Compound  Symmetry  System  observed  Theory  Remark  Result
NbHfO4  Cmmm  -  -  PBE  -  volume 12.5 Å³/atom
Li2ZrMoO6  R3  pressure: 2.5 GPa  -  PBEsol  doubtful  mean electron mass 1.44 m_e
FeNiSn2  P6/mmm  at 12 GPa  -  r2SCAN  -  net moment 0.51 μB/atom
Co3Ir  Pmm2  -  -  PBEsol  -  net moment 1.33 μB/atom
Sr2ZrTiO6  P4/mmm  P4/mmm order with 33% unlike pairs  -  PBEsol  -  density 5.257 g/cm³; mean distance to the nearest neighbour 2.129 Å
Ga3AlN4  P3m1  uniaxial strain ε = +1% along [0001]  -  PBE  without LO-TO splitting  top optical phonon 729 cm-1
HfTa3C4  Pm-3m  -  -  PBE  -  lattice constant a 4.513 Å; density 13.90 g/cm³; mean distance to the nearest neighbour 2.257 Å; shortest distance from Hf to its first shell of neighbours 2.257 Å; longest distance from Hf to its first shell of neighbours 2.257 Å
Cs2LiLuCl6  R-3m  -1.2% uniaxial strain along [11-20]  -  HSE06@PBE  -  computed smallest direct gap 6.804 eV
SrHfRu2Ge2  Pmn21  -  -  AM05  -  density of states within about 0.4 eV of the Fermi level 0.602 states/eV per atom
Ni2SiGe  Pmc21  -  -  PBEsol  -  volume 12.5 Å³/atom
Si7C4Ge3  R3m  -  -  PBEsol  -  density of states within about 0.4 eV of the Fermi level 0.221 states/eV per atom
WSSe  Cm  -  WSSe (alloy, P63/mmc): optical gap = 1.77 eV (1 layer, micro-photoluminescence peak)  GLLB-SC  -  computed smallest direct gap 1.604 eV
PbSi6C7  R3m  -  -  SevenNet-0 (machine-learned potential)  -  energy of formation 0.10 eV/atom
gallium(III) phosphate  C2221  uniaxial strain ε = +1.6% along [010]  unstrained GaPO4 (P3121): band gap = 7.1 eV  B3LYP  -  computed band gap 6.72 eV
Mg3As2  Pn-3m  +0.8% biaxial strain in the (001) plane  -  PBEsol  -  lowest optical phonon at the zone centre (negative if imaginary) -47.90 cm⁻¹
PtAu2CdZn4  R-3m  -  -  PBEsol  -  lattice constant a 4.432 Å; lattice constant c 21.78 Å; density 12.95 g/cm³; mean distance to the nearest neighbour 2.635 Å
CdZn2P2  P-42m  -  -  HSE06  -  computed band gap 0.00 eV
La2RuAlO6  Fm-3m  -  -  r2SCAN  -  density of states within about 0.2 eV of the Fermi level 0.465 states/eV per atom
Ta2NbC3  P-6m2  -  -  r²SCAN+rVV10  -  density of states within about 0.4 eV of the Fermi level 0.424 states/eV per atom
tricadmium tellurate  P21/c  -  -  HSE06@PBE  -  computed band gap 2.22 eV
AuVO2  R-3m  -  -  PBEsol  doubtful  density of states within about 0.2 eV of the Fermi level 0.802 states/eV per atom; mean Fermi velocity 2.875 10⁵ m/s
GaAlSb2  Cm  +1.6% biaxial strain in the (001) plane  -  r2SCAN  -  computed smallest direct gap 0.525 eV
SnGe3  P3m1  +4.5% shear, axes [1-100] and [0001]  -  r2SCAN  -  density of states within about 0.2 eV of the Fermi level 0.053 states/eV per atom
Ta2WCrN2  P4mm  -  -  PBE  -  density 14.56 g/cm³; mean distance to the nearest neighbour 2.145 Å; lattice constant a 3.056 Å; lattice constant c 7.642 Å; mean distance from the Ta site to its 5 nearest neighbours 2.206 Å